Crystal & Space group & Method & Bulk modulus [GPa] & experiment \\
\hline
hexagonal Al1 N1 Ti2 & P6$_{3}$/mmc & DFT-PBE & 156 & bulk modulus = 169 GPa (MAX phase) \\
CsCl-type MgAg & - & r2SCANh & 70 & bulk modulus = 66 GPa \\
cubic Eu1 O3 Ti1 & Pm$\bar{3}$m & r2SCAN0 & 209 & bulk modulus = 180.9 GPa (cubic perovskite, powder, 300 K, high-pressure x-ray diffraction) \\
rock-salt ZrN & Fm-3m & vdW-DF-cx & 267 & bulk modulus = 248 GPa \\
eskolaite (Cr$_{2}$O$_{3}$) & - & r2SCAN+D3 & 238 & bulk modulus = 231 GPa (eskolaite, corundum type, 300 K) \\
monoclinic Na1 O6 Si2 V1 & C2/c & r2SCAN+U, Reuss's bound at 300 K & 121 & bulk modulus = 114.7 GPa (single crystal, single-crystal XRD in diamond-anvil cell to 11 GPa) \\
cubic Fe1 O4 V2 & Fd$\bar{3}$m & BEEF-vdW & 174 & - \\
cubic Co$_{3}$O$_{4}$ & - & rev-vdW-DF2 & 215 & bulk modulus = 190 GPa \\
cubic BaZrO3 & Pm-3m & DFT-PBE & 150 & - \\
cubic CrN & - & DFT-PBE & 251 & bulk modulus = 257 GPa (powder, 300 K, synchrotron X-ray diffraction in a large-volume press) \\
hexagonal Al1 N3 Ti4 & P6$_{3}$/mmc & DFT-r2SCAN & 213 & bulk modulus = 216 GPa (powder, synchrotron X-ray diffraction in a diamond anvil cell to 55 GPa) \\
rhombohedral Bi$_{2}$Te$_{3}$ & - & optB88-vdW, Reuss's bound, as under hydrostatic pressure & 26 & bulk modulus = 28.1 GPa (powder, equation-of-state fit below 3.2 GPa) \\